Simulation summary

With r2SCAN, we obtain for Al4BAs5 (space group R3m, no. 160) an a-axis lattice constant of 3.901 Å, a lattice constant c of 48.12 Å, a theoretical density of 3.875 g/cm³ and a mean nearest-neighbour distance of 2.342 Å.
With r2SCAN, we obtain for Rb2SCl6 (space group Fm-3m, no. 225) (uniaxial strain ∥ [111]: +0.5%) an a-axis lattice constant of 9.961 Å, a theoretical density of 2.794 g/cm³, a mean nearest-neighbour distance of 2.597 Å, a shortest Rb nearest-neighbour distance of 3.518 Å, a longest Rb bond length in the first coordination shell of 3.534 Å and a ⟨ε⊥⟩ of -0.107 %.
Calculations on rhombohedral Al4C3 (uniaxial strain ∥ [1-100]: -3%) with r2SCAN yield an a-axis lattice constant of 3.269 Å, a lattice constant c of 24.99 Å, a theoretical density of 3.040 g/cm³, a mean nearest-neighbour distance of 1.946 Å, a shortest C nearest-neighbour distance of 1.914 Å and a longest C bond length in the first coordination shell of 2.176 Å. Experiment gives unstrained Al4C3 (9R, R-3m) a = 3.33, c = 24.89 Å (X-ray diffraction). Experiment gives unstrained Al4C3 (D71, R-3m) a density of 2.95 g/cm³.
Calculations on ZnS (space group P3m1, no. 156) (-2% isotropic strain within the (11-20) plane) with r2SCAN yield an a-axis lattice constant of 3.770 Å, a lattice constant c of 30.51 Å, a theoretical density of 4.233 g/cm³, a mean nearest-neighbour distance of 2.309 Å, a shortest S nearest-neighbour distance of 2.308 Å and a longest S bond length in the first coordination shell of 2.325 Å. Experimentally, unstrained ZnS (phase not stated) has a density of 3980 kg/m³ (298 K).
With PBEsol, we obtain for Ti3Pb (space group Cmcm) an a-axis lattice constant of 5.768 Å, a unit cell dimension b of 10.49 Å, a lattice constant c of 4.738 Å, a theoretical density of 8.131 g/cm³ and a mean nearest-neighbour distance of 2.808 Å.
Calculations on Tl3AsSe3 (space group R3m) with PBEsol yield an a-axis lattice constant of 9.780 Å, a lattice constant c of 7.054 Å, a theoretical density of 7.886 g/cm³ and a mean nearest-neighbour distance of 2.715 Å. Experiment gives it a = 9.87, c = 7.094 Å (diffraction) and a density of 7.7 g/cm³.
Calculations on Al3AsSb2 (space group Imm2) (at 1.5 GPa) with r2SCAN yield an a-axis lattice constant of 4.221 Å, a unit cell dimension b of 12.66 Å, a lattice constant c of 5.960 Å, a theoretical density of 4.164 g/cm³, a mean nearest-neighbour distance of 2.519 Å and a shortest As nearest-neighbour distance of 2.450 Å.
With HSE06, we obtain for Y2Ge2O7 (space group C2/m, no. 12) an a-axis lattice constant of 6.975 Å, a unit cell dimension b of 9.157 Å, a lattice constant c of 4.963 Å, a theoretical density of 4.665 g/cm³, a mean nearest-neighbour distance of 1.836 Å and a lattice angle β of the conventional cell of 102.3 degrees.
With r2SCAN+rVV10, we obtain for GaSb3STe5 (space group R3m, no. 160) (at 2 GPa) an a-axis lattice constant of 4.107 Å, a lattice constant c of 57.96 Å, a theoretical density of 6.501 g/cm³, a mean nearest-neighbour distance of 2.872 Å, a shortest Te nearest-neighbour distance of 2.744 Å and a longest Te bond length in the first coordination shell of 3.155 Å.
With r2SCAN+D3(BJ), we obtain for Sc2GeS4 (space group R-3m, no. 166) an a-axis lattice constant of 3.557 Å, a lattice constant c of 43.35 Å, a theoretical density of 3.049 g/cm³ and a mean nearest-neighbour distance of 2.432 Å.
Calculations on NbNi2 (space group Cmcm, no. 63) with r2SCAN yield an a-axis lattice constant of 7.803 Å, a unit cell dimension b of 4.491 Å, a lattice constant c of 4.442 Å, a theoretical density of 8.972 g/cm³ and a mean nearest-neighbour distance of 2.532 Å.
Calculations on LiAlSe2O8 (space group C2/m, no. 12) with r2SCAN yield an a-axis lattice constant of 8.010 Å, a unit cell dimension b of 5.315 Å, a lattice constant c of 6.525 Å, a theoretical density of 3.827 g/cm³, a mean nearest-neighbour distance of 1.683 Å and a lattice angle β of the conventional cell of 92.52 degrees.
With r2SCAN, we obtain for Al3As2Sb (space group I-4m2, no. 119) (+1.5% isotropic strain within the (110) plane) an a-axis lattice constant of 4.138 Å, a lattice constant c of 17.77 Å, a theoretical density of 3.848 g/cm³, a mean nearest-neighbour distance of 2.523 Å, a shortest Sb nearest-neighbour distance of 2.639 Å and a longest Sb bond length in the first coordination shell of 2.639 Å.
With r2SCAN, we obtain for LaTe2 (space group C2/m) (-0.75% uniaxial strain along [100]) an a-axis lattice constant of 9.079 Å, a unit cell dimension b of 5.815 Å, a lattice constant c of 8.641 Å, a theoretical density of 5.834 g/cm³, a mean nearest-neighbour distance of 3.125 Å and a shortest Te nearest-neighbour distance of 2.865 Å. In experiments on unstrained LaTe2 (Fe2As structure, P4/nmm), the density is 6.82 g/cm³.
With r2SCAN, we obtain for Cr2InB2 (space group Cmmm, no. 65) (uniaxial strain ∥ [010]: +3%) an a-axis lattice constant of 2.908 Å, a unit cell dimension b of 12.82 Å, a lattice constant c of 2.918 Å, a theoretical density of 7.340 g/cm³, a mean nearest-neighbour distance of 2.105 Å and a shortest In nearest-neighbour distance of 2.723 Å.
With HSE06, we obtain for ScIn2AlO6 (space group C2/m, no. 12) an a-axis lattice constant of 9.274 Å, a unit cell dimension b of 5.459 Å, a lattice constant c of 5.173 Å, a theoretical density of 5.984 g/cm³, a mean nearest-neighbour distance of 1.959 Å and a lattice angle β of the conventional cell of 122.6 degrees.
Calculations on ordered CuIn0.5Ga0.5Se2 (space group I-4, no. 82) with PBEsol yield an a-axis lattice constant of 5.668 Å, a lattice constant c of 11.37 Å, a theoretical density of 5.708 g/cm³ and a mean nearest-neighbour distance of 2.423 Å.
With r2SCAN, we obtain for Ba2CN2BrI (space group Cm, no. 8) an a-axis lattice constant of 10.40 Å, a unit cell dimension b of 4.714 Å, a lattice constant c of 8.407 Å, a theoretical density of 4.221 g/cm³, a mean nearest-neighbour distance of 2.293 Å and a lattice angle β of the conventional cell of 95.43 degrees.
With r2SCAN, we obtain for CsZn4BiAs2 (space group P4/mmm, no. 123) (uniaxial strain ∥ [001]: +1%) an a-axis lattice constant of 4.259 Å, a lattice constant c of 11.27 Å, a theoretical density of 6.119 g/cm³, a mean nearest-neighbour distance of 2.725 Å, a shortest As nearest-neighbour distance of 2.517 Å and a longest As bond length in the first coordination shell of 2.517 Å.
Calculations on CdF2 (space group P42/mnm, no. 136) with r2SCAN yield an a-axis lattice constant of 5.103 Å, a lattice constant c of 3.516 Å, a theoretical density of 5.456 g/cm³, a mean nearest-neighbour distance of 2.214 Å and an average nearest-neighbor distance around Cd (CN = 6) of 2.234 Å. Measurements on CdF2 (Fm-3m) find a density of 6.33 g/cm³ (298 K).
With r2SCAN, we obtain for monoclinic Ga2S3 (space group Cc, no. 9) (at 2 GPa) an a-axis lattice constant of 11.02 Å, a unit cell dimension b of 6.348 Å, a lattice constant c of 6.985 Å, a theoretical density of 3.737 g/cm³ and a ΔV/V of -4.706 %. Experiment gives Ga2S3 (Cc) a = 11.121, b = 6.409, c = 7.012 Å (powder, synchrotron X-ray diffraction, on the paper's own axes). Experiment gives Ga2S3 (Cc) at ambient pressure a density of 3.65 g/cm³ (298 K).
With PBEsol, we obtain for Mn2Pd3Cu (space group P4/mmm, no. 123) an a-axis lattice constant of 2.791 Å, a lattice constant c of 10.47 Å, a theoretical density of 10.03 g/cm³ and a mean nearest-neighbour distance of 2.624 Å.
With r2SCAN, we obtain for Ga5P3As2 (space group C2) an a-axis lattice constant of 12.37 Å, a unit cell dimension b of 5.536 Å, a lattice constant c of 8.749 Å, a theoretical density of 4.633 g/cm³, a mean nearest-neighbour distance of 2.379 Å and a lattice angle β of the conventional cell of 135.0 degrees.
Calculations on MgZnSe2 (space group P-4m2) (at 3 GPa) with r2SCAN yield an a-axis lattice constant of 4.030 Å, a lattice constant c of 5.743 Å, a theoretical density of 4.409 g/cm³, a mean nearest-neighbour distance of 2.455 Å, a shortest Zn nearest-neighbour distance of 2.435 Å and a longest Zn bond length in the first coordination shell of 2.435 Å.